[DFT (r2SCAN)] Li3In2 [#166]: electronic DOS in a window of about ±0.2 eV centered on the Fermi energy = 0.199 states/eV per atom
[DFT-PBEsol] HfIrSi5 [P4/mmm]: electronic DOS in a window of about ±0.2 eV centered on the Fermi energy = 0.572 states/eV per atom
[DFT (r2SCAN)] Ba2LuWO6 [#12], in the Ca2LuWO6 lattice: electronic DOS in a window of about ±0.2 eV centered on the Fermi energy = 0.244 states/eV per atom
[DFT (r2SCAN)] Co2NbGe2 [I4/mmm]: electronic DOS in a window of about ±0.2 eV centered on the Fermi energy = 0.555 states/eV per atom
[r2SCAN+SOC] AgCu2In5 [#8], -2.4% (001) biaxial strain, out-of-plane dimension fixed (remark: doubtful: the k-mesh, or the interpolation on it, may be too coarse): electronic DOS in a window of about ±0.2 eV centered on the Fermi energy = 0.301 states/eV per atom
[vdW-DF-C09] Mn2AuSnS4 [I-42m]: electronic DOS in a window of about ±0.2 eV centered on the Fermi energy = 0.556 states/eV per atom, maximum spin magnetic moment on a single atom = 3.728 μB
[EV93] Pd5Ni4 [#71], under uniaxial strain of +2% in the [100] direction: electronic DOS in a window of about ±0.2 eV centered on the Fermi energy = 1.446 states/eV per atom, near-E_F spin polarization = -79.33 %, maximum spin magnetic moment on a single atom = 0.883 μB
[WC] LaCu6As2 [#123]: electronic DOS in a window of about ±0.2 eV centered on the Fermi energy = 0.373 states/eV per atom
[MS1] Sc4AsTe4 [I4/m]: electronic DOS in a window of about ±0.2 eV centered on the Fermi energy = 0.369 states/eV per atom
[HSEsol] Y4BiS3 [#139]: electronic DOS in a window of about ±0.2 eV centered on the Fermi energy = 0.350 states/eV per atom, Hill-averaged shear modulus G_H = 45.48 GPa, Young's modulus E in the Hill approximation = 116.6 GPa, C11 = 211.4 GPa, C12 = 26.01 GPa, C13 = 22.89 GPa
[WC+SOC] Pd2In3 [P-3m1]: electronic DOS in a window of about ±0.2 eV centered on the Fermi energy = 0.300 states/eV per atom
[DFT (LDA)] SbTe [#225], in the AsTe lattice: electronic DOS in a window of about ±0.2 eV centered on the Fermi energy = 0.504 states/eV per atom, avg. Fermi velocity v_F = 15.64 10⁵ m/s
[r2SCAN-L] V2Mo3 [#166]: electronic DOS in a window of about ±0.2 eV centered on the Fermi energy = 0.622 states/eV per atom
[DFT (LDA)] BaYPdNiO5 [#99], in the BaYCuNiO5 lattice: electronic DOS in a window of about ±0.2 eV centered on the Fermi energy = 0.267 states/eV per atom
[DFT-PBEsol] AlB2-type chromium diboride [#191], +2% (0001) biaxial strain, out-of-plane dimension fixed: electronic DOS in a window of about ±0.2 eV centered on the Fermi energy = 0.936 states/eV per atom, avg. Fermi velocity v_F = 2.475 10⁵ m/s, near-E_F spin polarization = 60.25 %, maximum spin magnetic moment on a single atom = 0.663 μB, E_strained − E_unstrained = 13.63 meV per atom, mean in-plane normal stress in the tension-positive convention = 14.08 GPa [measured: unstrained CrB2 (hexagonal C32 (AlB2-type), P6/mmm): ordered moment = 0.5 μB (single crystal, for Cr, neutron scattering)]
[WC] V3NiN [#221], in the V3PtN lattice: electronic DOS in a window of about ±0.2 eV centered on the Fermi energy = 1.021 states/eV per atom, maximum spin magnetic moment on a single atom = 0.000 μB
[DFT (r2SCAN)] Ag4Mg5Tl [#123], +4.5% (001) biaxial strain, out-of-plane dimension fixed: electronic DOS in a window of about ±0.2 eV centered on the Fermi energy = 0.305 states/eV per atom, mean in-plane normal stress in the tension-positive convention = 4.736 GPa
[rev-vdW-DF2] MgCrMn2B4 [#47]: electronic DOS in a window of about ±0.2 eV centered on the Fermi energy = 0.448 states/eV per atom
[DFT-PBEsol] AgZn5 [#65]: electronic DOS in a window of about ±0.2 eV centered on the Fermi energy = 0.287 states/eV per atom
[LDA+SOC] Sc3S4 [#65]: electronic DOS in a window of about ±0.2 eV centered on the Fermi energy = 0.279 states/eV per atom
[DFT (LDA)] Sc4PTeSeS [#10]: electronic DOS in a window of about ±0.2 eV centered on the Fermi energy = 0.471 states/eV per atom
[mBEEF] Ti4C3 [#166]: electronic DOS in a window of about ±0.2 eV centered on the Fermi energy = 0.439 states/eV per atom
[TPSS] TlSb2 [P6/mmm], on the lattice of TlBi2: electronic DOS in a window of about ±0.2 eV centered on the Fermi energy = 0.524 states/eV per atom
[BEEF-vdW] Mg3Y2Co2 [Cmmm]: electronic DOS in a window of about ±0.2 eV centered on the Fermi energy = 0.760 states/eV per atom
[OFR2] HfMo5 [Cmmm]: electronic DOS in a window of about ±0.2 eV centered on the Fermi energy = 0.475 states/eV per atom
[TASK] Ni5GaSe2 [I4/mmm], -2% biaxial strain in the (001) plane: electronic DOS in a window of about ±0.2 eV centered on the Fermi energy = 0.468 states/eV per atom
[DFT (LDA)] BaCdAu2As2 [#164]: electronic DOS in a window of about ±0.2 eV centered on the Fermi energy = 0.331 states/eV per atom
[DFT (r2SCAN)] Mg6SnAl [#123]: electronic DOS in a window of about ±0.2 eV centered on the Fermi energy = 0.394 states/eV per atom
[DFT-PBEsol] Co3Ni2 [#123]: electronic DOS in a window of about ±0.2 eV centered on the Fermi energy = 1.112 states/eV per atom, near-E_F spin polarization = -72.58 %, Hill-averaged shear modulus G_H = 120.8 GPa, Young's modulus E in the Hill approximation = 310.2 GPa, C11 = 443.5 GPa, C12 = 95.31 GPa
[vdW-DF3-opt1] Ti4CuAl [#123], (110)-plane biaxial strain: +0.75%: electronic DOS in a window of about ±0.2 eV centered on the Fermi energy = 0.924 states/eV per atom
[DFT-PBEsol] KIn2TiCl6 [R3], -1% uniaxial strain along [1-100]: electronic DOS in a window of about ±0.2 eV centered on the Fermi energy = 0.695 states/eV per atom, near-E_F spin polarization = 100 %, maximum spin magnetic moment on a single atom = 0.870 μB
[r2SCAN-L] Ba2MnVO6 [#225], external pressure of 10 GPa (remark: doubtful): electronic DOS in a window of about ±0.2 eV centered on the Fermi energy = 0.225 states/eV per atom, near-E_F spin polarization = -80.80 %, maximum spin magnetic moment on a single atom = 2.259 μB